With BEEF-vdW, we obtain for In2GaS4 [P21/m] an average volume per atom of 23.0 Å³ per atom.
With DFT (PBEsol), we obtain for tetragonal Ca<sub>4</sub>Fe<sub>4</sub>P<sub>4</sub>CN<sub>3</sub> [I4mm, no. 107] an average volume per atom of 13.3 Å³ per atom.
With LDA+U, we obtain for orthorhombic CdNiF<sub>4</sub> [Cmmm, no. 65] an average volume per atom of 12.6 Å³ per atom.
With GFN1-xTB (tight binding), we obtain for 1T-niobium diselenide an average volume per atom of 17.3 Å³ per atom. In the lab, NbSe2 (P-6m2) shows a volume of 21.56 Å³/atom (diffraction).
Calculations on manganese aluminate spinel [Fd-3m, no. 227] with HSE06 hybrid DFT (remark: not the ground state) yield an average volume per atom of 9.8 Å³ per atom.
Calculations on hexagonal Ta<sub>3</sub>AsP<sub>2</sub> [P-6m2, no. 187] with r2SCAN meta-GGA yield an average volume per atom of 16.3 Å³ per atom.
With r2SCAN meta-GGA, we obtain for MgAuO2 [Cmmm] an average volume per atom of 12.0 Å³ per atom.
Calculations on Ca2Cu3InSn4 [P-4m2] with DFT (PBEsol) yield an average volume per atom of 21.9 Å³ per atom.
With r2SCAN meta-GGA, we obtain for rhombohedral Ca<sub>3</sub>Ni<sub>7</sub>Si<sub>2</sub> [R-3m, no. 166] an average volume per atom of 14.6 Å³ per atom.
Calculations on Ni8Cu [I4/mmm] with DFT (PBEsol) yield an average volume per atom of 10.5 Å³ per atom.
With DFT (PBEsol), we obtain for A15 Cr<sub>3</sub>Ir an average volume per atom of 12.1 Å³ per atom. In the lab, Cr3Ir (Pm-3n) shows a volume of 12.71 Å³/atom (diffraction).
With r2SCAN meta-GGA, we obtain for tetragonal TiNbPdZn [P4mm, no. 99] an average volume per atom of 15.8 Å³ per atom.
With DFT (PBEsol), we obtain for Cd5SeS2Te2 [Cm] an average volume per atom of 28.9 Å³ per atom.
Calculations on tetragonal Cs<sub>2</sub>NiCl<sub>5</sub> [I4mm, no. 107] with PET-OMat-S (machine-learned potential) yield an average volume per atom of 34.8 Å³ per atom.
Calculations on tetragonal Ba<sub>3</sub>Ti<sub>2</sub>O<sub>6</sub> [I4/mmm, no. 139] with SevenNet-l3i5 (machine-learned potential) yield an average volume per atom of 16.3 Å³ per atom.
With SevenNet-l3i5 (machine-learned potential), we obtain for trigonal BaV<sub>2</sub>CoO<sub>8</sub> [P-3, no. 147] an average volume per atom of 15.6 Å³ per atom.